Simulation summary

- BaSrPbSnO6 (P3m1): GGA-PBE hole effective mass (harmonic mean over directions) 2.480 m0
- 4H-SiC, +0.5% biaxial strain parallel to (0001): HSE06@PBE calculated bandgap 3.21 eV [expt.: unstrained SiC (4H, P63mc): band gap = 3.26 eV (indirect)]
- TaTiSi2 (R-3m), -2% biaxial strain parallel to (0001): PET-OMat-S (machine-learned potential) mean atomic volume 16.6 Å³/atom
- rock-salt InN: GGA-PBE (remark: without LO-TO splitting) highest-frequency Γ mode without LO–TO splitting 244 cm⁻¹ [expt.: InN (F-43m): highest zone-centre phonon = 457 cm⁻¹ (film, Raman scattering)]
- TaN (P-62m): LDA length of lattice vector a 5.150 Å, unit-cell parameter c 2.874 Å, crystal density 14.71 g/cm3, average nearest-neighbour interatomic distance 2.064 Å [expt.: a = 5.185, c = 2.908 Å (ε, hexagonal, powder, Debye-Scherrer X-ray diffraction), density = 13800 kg/m³, or 13.8 g/cm³ (ε, hexagonal)]
- HfMoCN (R3m): PW91 near-Fermi-level density of states (DOS, window half-width ≈ 0.2 eV) 0.391 states/eV per atom, mean carrier speed at the Fermi energy 5.138 10⁵ m/s
- CuIn (P4/mmm): GGA-PBEsol (remark: doubtful) mean carrier speed at the Fermi energy 10.55 10⁵ m/s
- HgCd2SeTe2 (P3m1): Stillinger-Weber (force field) VRH shear modulus G 20.43 GPa, Young's modulus (Voigt–Reuss–Hill average) 53.37 GPa, C11 75.29 GPa, C12 32.15 GPa, C13 29.75 GPa, C33 78.92 GPa
- BaSrInTaO6 (F-43m): SevenNet-l3i5 (machine-learned potential) lowest zone-centre optic mode frequency (negative when imaginary) -123.4 cm⁻¹
- InAlSb2 (P-4m2), +1% uniaxial strain parallel to [100]: PBE+D3(BJ) CBM effective mass 0.04 m0
- CuSn (P4/mmm): GGA-PBE (remark: without LO-TO splitting) highest-frequency Γ mode without LO–TO splitting 105 cm⁻¹
- Li3Co2VO6 (C2/m), -1% uniaxial strain along [010]: GGA-PBEsol distance from V to its farthest first-shell neighbor 1.975 Å, mean transverse strain ε_trans 0.256 %
- Fe3Co (Pmm2), constrained to the Ru3Co lattice: rSCAN total magnetic moment per atom 2.53 μB per atom [expt.: unstrained Fe0.75Co0.25 (alloy, Im-3m): saturation moment per atom = 2.45 μB (magnetization)]
- WSnGe2O8 (P2/m): GGA-PBE E_form -1.52 eV per atom
- Al3As2Sb (I-4m2), -1.5% uniaxial strain parallel to [001]: GGA-PBE CBM effective mass 0.12 m0
- cubic SnTe: AM05 mean atomic volume 31.2 Å³/atom [expt.: volume = 31.11 Å³/atom (diffraction)]